Benchmark for Ag2V3S6Te (P-62m)

### Volume
| source | value | notes |
|---|---|---|
| PET-MAD-S 1.6 (machine-learned potential) | 17.85 Å³/atom | calculated |
| PET-OMat-S (machine-learned potential) | 17.97 Å³/atom | calculated |
| GGA-PBEsol | 16.94 Å³/atom | calculated |
| r²SCAN | 17.75 Å³/atom | calculated |
| LDA | 16.52 Å³/atom | calculated |
| SevenNet-0 (machine-learned potential) | 17.75 Å³/atom | calculated |
| vdW-DF-cx | 17.45 Å³/atom | calculated |
| experiment | 17.74 Å³/atom | 293 K, diffraction |

### Lattice constant a
| source | value | notes |
|---|---|---|
| r²SCAN | 5.531 Å | calculated |
| experiment | 5.535 Å | 293 K, diffraction |

### Lattice constant c
| source | value | notes |
|---|---|---|
| r²SCAN | 8.043 Å | calculated |
| experiment | 8.025 Å | 293 K, X-ray diffraction |